According to GFN1-xTB (tight binding), trigonal ordered MoS1.75Se0.25 [P3m1, #156] (remark: doubtful: it relaxed to a cell whose proportions differ from the given one's by over 8%; without LO-TO splitting) has a highest Γ-point phonon frequency of 404 cm⁻¹.
At the GFN1-xTB (tight binding) level, PbSe [Cmcm] (remark: doubtful: it relaxed to a cell whose proportions differ from the given one's by over 8%) shows a mean atomic volume of 25.9 Å^3/atom. In the lab, PbSe (Fm-3m) shows a volume of 28.67 Å³/atom (298 K, diffraction).
According to DFT (r2SCAN), Li2InSn [Fm-3m] has a calculated VBM–CBM gap of 0.00 eV.
At the DFT-PBE level, tetragonal CsNb2O7Sc [P4/mmm, #123] shows an electron band mass of 0.48 m_0.
According to TPSS, YSc2InN4 [R-3m] has a mean atomic volume of 12.6 Å^3/atom.
According to HSE06@PBE, trigonal S [P3221, #154] (+0.75% biaxial strain in the (0001) plane) has a calculated smallest direct gap of 3.141 eV.
According to PET-OMat-S (machine-learned potential), trigonal MoN3TiV [P3m1, #156] (remark: without LO-TO splitting) has a highest Γ-point phonon frequency of 581 cm⁻¹.
At the DFT-PBEsol level, orthorhombic Al2As3Ga [Imm2, #44] (at 4.5 GPa) shows a lowest Γ-point phonon frequency excluding acoustic modes (imaginary reported as negative) of 74.07 cm⁻¹, a mean clamped-ion dielectric constant of 10.26 and an orientationally averaged refractive index in the long-wavelength limit of 3.204.
At the DFT (r2SCAN) level, tetragonal Ge3Ru2 (+1.5% biaxial strain in the (001) plane, other dimensions held) shows a calculated smallest direct gap of 0.411 eV. Experiment gives unstrained Ge3Ru2 (tetragonal (high-temperature), P-4c2) a band gap of 0.34 eV (high-temperature phase, from resistivity, resistivity vs temperature).
According to rVV10, orthorhombic BrPSn2 [Amm2, #38] (at 1.5 GPa) has a mean atomic volume of 27.1 Å^3/atom.
At the DFT-PBEsol level, tetragonal NbO6Sn2Ti [I4mm, #107] shows a density ρ of 6.095 g/cm3, a nearest-neighbor distance averaged over all atoms of 1.997 Å and a unit-cell parameter a of 5.579 Å.
At the WC level, tetragonal CuH3K [I4/mcm, #140] (+2.4% uniaxial strain along [110]) (remark: doubtful: it relaxed to a cell whose proportions differ from the given one's by over 8%) shows a mean atomic volume of 11.4 Å^3/atom.